DFT results

## (110)-oriented zinc-blende gallium(III) nitride surface (F-43m), 6.4 Å slab
PBEsol results
calculated E_gap: 1.6 eV
observed: bulk GaN (zincblende, F-43m): band gap = 3.27 eV (direct)

## NbSn2S4Se2 (Cm), free-standing 2D crystal, 1 ML
PBE+D3(BJ) results
calculated E_gap: 0.0 eV

## (0001)-oriented D019 Fe3Ge surface, 6.2 Å slab
PBE results
calculated E_gap: 0.0 eV

## (100)-oriented FeSeS surface (Pmn21), 3.5 Å slab
PBE results
remark: doubtful
calculated E_gap: 0.0 eV

## orthorhombic germanium monosulfide, free-standing 2D crystal, 1 ML
HSE06@PBE results
calculated E_gap: 2.4 eV
observed: GeS (Pnma): band gap = 1.6 eV (nanostructure, 60 layers, absorption edge)

## BiSbSTe2 (R3m), free-standing 2D crystal, 1 ML
LDA (VWN) results
calculated E_gap: 1.1 eV

## Ca2Mn3O8 (C2/m)
PBEsol results
calculated E_gap: 0.8 eV

## KSb2 (C2/m)
HSE06@PBE results
calculated E_gap: 0.7 eV

## 1T-HfS2 (P-3m1), sheet, 4 layers
HSE06@PBE results
calculated E_gap: 2.0 eV
observed: HfS2 (P-3m1): band gap = 1.96 eV (n-type)

## SnGeO4 (P21/c), (010) surface, 9.8 Å film
HSE06@PBE results
calculated E_gap: 2.8 eV

## C (carbon) (R-3m), free-standing 2D crystal, number of layers: 5
rev-vdW-DF2 results
remark: doubtful: so small a gap may close between the k-points
calculated E_gap: 0.0 eV
observed: C (graphene, P6/mmm): band gap = 0.26 eV (monolayer, film, epitaxial graphene on SiC, substrate-induced gap)

## (001)-oriented rutile stannic oxide surface, 6.4 Å slab
PBE0@PBE results
calculated E_gap: 3.2 eV
observed: bulk SnO2 (P42/mnm): band gap = 3.6 eV (bulk)

## (110)-oriented Cd2SSe surface (P4/mmm), 8.3 Å slab
LDA results
calculated E_gap: 0.0 eV

## Ga5P2As2Sb (Imm2), (100) surface, 8.0 Å film
HSE06+D3(BJ)-ATM results
calculated E_gap: 1.3 eV

## Mg2HfTiO6 (P4/mmm)
PBEsol results
calculated E_gap: 1.2 eV

## Rh2S3 (rhodium sesquisulfide) (R-3c), (0001) facet, 10.6 Å slab
PBEsol results
calculated E_gap: 0.3 eV
observed: bulk Rh2S3 (orthorhombic, Pbcn): band gap = 0.8 eV (thermal gap)